With PET-MAD-S 1.6 (machine-learned potential), we obtain for ordered In0.625Al0.375P in R3m a lowest optical phonon frequency at Γ (imaginary shown as negative) of 31.36 cm^-1, a lattice thermal conductivity at 300 K, averaged over x, y and z of 26.75 W/m·K, a 300 K lattice thermal conductivity (LTC) transverse to the c axis of 32.58 W/m·K, a lattice contribution to the c-axis thermal conductivity at 300 K of 15.09 W/m·K and an average κ_L at 300 K (isotopically pure) of 26.84 W/m·K.

With r2SCAN, we obtain for Cs2Li2SnO4 in C2/m a lowest optical phonon frequency at Γ (imaginary shown as negative) of 54.62 cm^-1, an ε_∞ (isotropic average) of 3.739 and a static refractive index n(0) averaged over directions of 1.934.

Calculations on HgCd3Se2Te2 in Amm2 (at the lattice parameters of PbCd3Se2Te2) with RS-DDH yield a calculated minimum vertical band gap of 0.727 eV.

With HSE06, we obtain for LuTaO4 in P2/c (uniaxial strain ε = +0.8% along [010]) a lattice parameter a of 5.005 angstrom, a lattice parameter b of 5.723 angstrom, a length of lattice vector c of 5.223 angstrom, a density ρ of 9.341 g/cm3, a ⟨d_NN⟩ of 1.968 angstrom and a minimum first-shell distance around Lu of 2.199 angstrom. As measured, LuTaO4 (M'-type fergusonite, P2/a, P2/c) has a = 5.237, b = 5.424, c = 5.058 Å (ceramic, P2/a setting, powder XRD, on the paper's own axes). As measured, unstrained LuTaO4 (phase not stated) has a density of 9.75 g/cm³.